Computed values

- Ca2IP in No. 166: PBEsol+D3(BJ) computed minimum direct band gap 1.764 eV
- antifluorite Na2Se in Fm-3m, at 2 GPa: GW (G0W0@PBEsol) computed minimum direct band gap 3.892 eV
- TiSiC2 in P-4m2, -2.4% biaxial strain in the (110) plane: LDA (VWN) computed minimum direct band gap 0.431 eV
- tetragonal PbTiO3 in P4mm, +1.6% biaxial strain in the (001) plane: GW (G0W0@PBE) computed minimum direct band gap 3.709 eV
- ordered Sc0.5Al0.5YN2 in No. 65: rev-vdW-DF2 computed minimum direct band gap 0.371 eV
- rock-salt NaCl in Fm-3m: GW (G0W0@PBE) computed minimum direct band gap 8.065 eV; vs expt.: band gap = 8.5 eV (NaCl structure, approximate value)
- KTaO3 in Pm-3m: GW (G0W0@PBE) computed minimum direct band gap 3.943 eV; vs expt.: smallest direct gap = 4.15 eV (295 K, spectroscopic ellipsometry)
- TiPtSn in F-43m, on the lattice of TiPtGe: PBEsol0 computed minimum direct band gap 3.353 eV
- Ruddlesden-Popper Ba2SnO4 in I4/mmm: HSE06@PBE computed minimum direct band gap 4.691 eV
- cuprite (copper(I) oxide): r2SCAN meta-GGA computed minimum direct band gap 0.767 eV; vs expt.: band gap = 2.2 eV (direct)
- platinum monosulfide in No. 131, uniaxial strain ∥ [001]: -0.5%: optB88-vdW computed minimum direct band gap 0.309 eV; vs expt.: unstrained PtS (P42/mmc): optical gap = 0.8 eV (300 K, direct)
- KZnAs in P63/mmc: HSE06 hybrid DFT computed minimum direct band gap 1.171 eV
- beta-silicon carbide, (110) in-plane biaxial strain of +3%: DFT (PBEsol) computed minimum direct band gap 3.995 eV; vs expt.: unstrained SiC (3C, F-43m): smallest direct gap = 6.0 eV (298 K)
- NbFeSb in F-43m, at 6 GPa: HSE06 hybrid DFT computed minimum direct band gap 2.090 eV
- calcium fluoride in No. 225: LAK computed minimum direct band gap 7.949 eV; vs expt.: smallest direct gap = 12.1 eV (far-UV reflectance)
- Al2GaN3 in No. 139: rev-vdW-DF2 computed minimum direct band gap 3.153 eV; vs expt.: Al2GaN3 (alloy, P63mc): band gap = 4.87 eV (film, optical transmittance and reflectance)
- cubic lithium iodide, uniaxial strain ∥ [001]: +1%: DFT (PBE) computed minimum direct band gap 4.010 eV; vs expt.: unstrained LiI (Fm-3m): band gap = 6.0 eV
- ordered Ga0.5Al0.5Sb in No. 115: HSE06@PBE computed minimum direct band gap 1.097 eV
- AsLiMg in No. 216, under 10 GPa pressure: LDA+SOC computed minimum direct band gap 2.509 eV
- GaIn2N3 in No. 164, lattice fixed to that of In2AlN3: HSE06 hybrid DFT computed minimum direct band gap 2.083 eV
- B3 aluminium phosphide, (001) in-plane biaxial strain of -1.2%: HSE06@PBE computed minimum direct band gap 4.230 eV; vs expt.: unstrained AlP (F-43m): smallest direct gap = 3.6 eV (298 K, at zone centre)
- As2CaZn2 in No. 164, under 2 GPa pressure: DFT (PBE) computed minimum direct band gap 0.543 eV
- sphalerite (zinc sulphide), +1.6% biaxial strain in (001), no Poisson relaxation: r2SCAN meta-GGA computed minimum direct band gap 2.529 eV; vs expt.: unstrained ZnS (cubic, F-43m): band gap = 3.68 eV (298 K)
- AlBaGeH in No. 156, (0001) in-plane biaxial strain of -1%: DFT (PBE) computed minimum direct band gap 1.270 eV
- potassium tetrabromoplatinate in No. 123, +2% biaxial strain in (001), no Poisson relaxation: HSE06@PBE computed minimum direct band gap 2.802 eV
- ordered Cd0.5Hg0.5Se in No. 156: r2SCAN meta-GGA (remark: doubtful: the gap is so narrow that the bands may be crossed or inverted) computed minimum direct band gap 0.091 eV
- AsGa3P2 in No. 119: GW (G0W0@PBE) computed minimum direct band gap 2.162 eV
- magnesium orthogermanate in No. 227, (001) in-plane biaxial strain of +2.25%: HSE06@PBE computed minimum direct band gap 4.899 eV; vs expt.: Mg2GeO4 (spinel, Fd-3m): optical gap = 5.1 eV (film, spectroscopic ellipsometry)
- wurtzite GaN in P63mc, -2.25% biaxial strain in the (0001) plane: HSE06@PBE computed minimum direct band gap 3.325 eV; vs expt.: unstrained GaN (wurtzite, P63mc): band gap = 3.4 eV (optical)
- ZrSiO4 in I41/amd: HSE06@PBE computed minimum direct band gap 7.222 eV
- cubic aluminum arsenide, uniaxial strain ∥ [111]: -0.5%: DFT (PBEsol) computed minimum direct band gap 1.884 eV; vs expt.: unstrained AlAs (zincblende, F-43m): smallest direct gap = 3.14 eV (300 K, transmission)
- rock salt strontium telluride in No. 225, (110) in-plane biaxial strain of -1.2%: GW (G0W0@PBE) computed minimum direct band gap 3.450 eV; vs expt.: unstrained SrTe (Fm-3m): smallest direct gap = 3.6 eV (optical spectroscopy)